According to r²SCAN+rVV10, Sb2SeBr4 (P1) has an E_f of -0.57 eV atom⁻¹.
According to DFT-r2SCAN, MgZnGaSbN4 (Pc, No. 7) has an E_f of -0.35 eV atom⁻¹.
At the r²SCANh level, Si16BC15 (Pm) (no spin) shows an E_f of -0.23 eV atom⁻¹.
At the DFT-r2SCAN level, Fe2Pd7 (Fmmm, No. 69) shows an E_f of -0.16 eV atom⁻¹.
According to r²SCAN+rVV10, HgCd2F6 (P-6, No. 174) has an E_f of -2.23 eV atom⁻¹.
At the r²SCAN+U level, CdFe16Ge7O32 (P-43m, No. 215) shows an E_f of -1.69 eV atom⁻¹.
According to DFT-HSE06, cubic boron arsenide has an E_f of -0.11 eV atom⁻¹.
According to DFT-r2SCAN, SrNb3O6 (P-6, No. 174) has an E_f of -2.80 eV atom⁻¹.
At the DFT-r2SCAN level, Ba9Sc2Hf6O23F2 (I-4m2, No. 119) shows an E_f of -3.63 eV atom⁻¹.
According to r²SCAN+rVV10, BaCaY2F10 (Cc, No. 9) has an E_f of -4.42 eV atom⁻¹.
According to DFT-r2SCAN, NaB6 (Pm-3m) has an E_f of -0.06 eV atom⁻¹.
According to r²SCAN+rVV10, K3Au (C2/m) has an E_f of -0.12 eV atom⁻¹.
According to DFT-r2SCAN, Ta2W4Mo3 (P3m1, No. 156) has an E_f of -0.12 eV atom⁻¹.
According to DFT-r2SCAN, tialite (aluminum titanate) has an E_f of -3.29 eV atom⁻¹. In the lab, it shows a formation enthalpy of -629.9 kcal/mol (298 K).
According to DFT-r2SCAN, Gd15MnO24 (C2, No. 5) has an E_f of -3.58 eV atom⁻¹.
At the DFT-r2SCAN level, Lu14Si14O47 (P1, No. 1) shows an E_f of -3.40 eV atom⁻¹.
According to r²SCAN+rVV10, BiTe (bismuth monotelluride) (Fm-3m, No. 225) has an E_f of -0.07 eV atom⁻¹. Measurements on BiTe (P-3m1) find a formation enthalpy of -34 kJ/mol (298 K, EMF of concentration cells).
According to r²SCAN+rVV10, Bi2Cu4ThO4S4 (I4/mmm, No. 139) (spin-unpolarized) has an E_f of -1.27 eV atom⁻¹.
At the DFT-r2SCAN level, Ti5TcO12 (P-42_1m, No. 113) shows an E_f of -3.04 eV atom⁻¹.
According to DFT-r2SCAN, Al4Sn3Ta3S20 (P1) has an E_f of -0.85 eV atom⁻¹.
According to DFT-PBEsol, LiTi4S8 (F-43m, No. 216) has an E_f of -1.38 eV atom⁻¹.
According to DFT-r2SCAN, KCuBeTiSe3S (Ama2) has an E_f of -1.10 eV atom⁻¹.
At the DFT-r2SCAN level, Lu15RuW8O48 (P2, No. 3) shows an E_f of -3.15 eV atom⁻¹.
At the r²SCAN+U level, MoO(OH) (I4/m) shows an E_f of -1.54 eV atom⁻¹.
At the DFT-r2SCAN level, Ba2Mg2Zn2B3As4N3 (P-1, No. 2) shows an E_f of -1.08 eV atom⁻¹.
At the r²SCAN+rVV10 level, SrSn2Se5 (Cmcm, No. 63) shows an E_f of -0.86 eV atom⁻¹.
According to DFT-r2SCAN, ZnSnTeO6 (P312, No. 149) has an E_f of -1.40 eV atom⁻¹.
According to r²SCAN+U, α-manganese pyrovanadate (P-1, No. 2) has an E_f of -2.33 eV atom⁻¹.
At the DFT-r2SCAN level, Sc2Be15Si2 (R-3m, No. 166) shows an E_f of -0.15 eV atom⁻¹.
According to DFT-r2SCAN, VOsIrZn (F-43m) has an E_f of -0.34 eV atom⁻¹.
At the DFT-r2SCAN level, Ra2BaLaPd4 (Pmm2) shows an E_f of -0.55 eV atom⁻¹.
According to DFT-r2SCAN, YIrB2 (Amm2, No. 38) has an E_f of -0.63 eV atom⁻¹.